Simulation summary

PBE+D3(BJ) gives InGa2Sb3 in I-4m2 a volume per atom of 31 Å³ per atom.
Experimentally, GeMo3 (Pm-3n) has a formation enthalpy of -21 kJ/mol. r2SCAN gives A15 GeMo₃ an enthalpy of formation of -0.2 eV/atom.
PBEsol gives CdHgSSe in P3m1, trigonal a compression modulus of 55 GPa.
HSE06@PBE gives BInN₂ in P-4m2, tetragonal (under biaxial strain of -3% in the (001) plane) a theoretical bandgap energy of 1.9 eV.
In experiments on InP (F-43m), the volume is 25.03 Å³/atom (diffraction). PBEsol gives wurtzite InP in P6₃mc, hexagonal a volume per atom of 25 Å³ per atom.
PBEsol gives wurtzite CSi ((0001) in-plane biaxial strain of +1.6%, no out-of-plane cell relaxation) an elastic strain energy of 9.697 meV atom⁻¹ and a mean in-plane normal stress in the tension-positive convention of 9.140 GPa.
Measurements on CdTe (F-43m) at ambient pressure find a volume of 34.01 Å³/atom (diffraction). SevenNet-0 (machine-learned potential) gives zinc-blende CdTe in F-43m (at 2 GPa) a volume per atom of 35 Å³ per atom.
PBE gives CN₂Nb₂Ta in P3m1, trigonal a theoretical bandgap energy of 0.0 eV.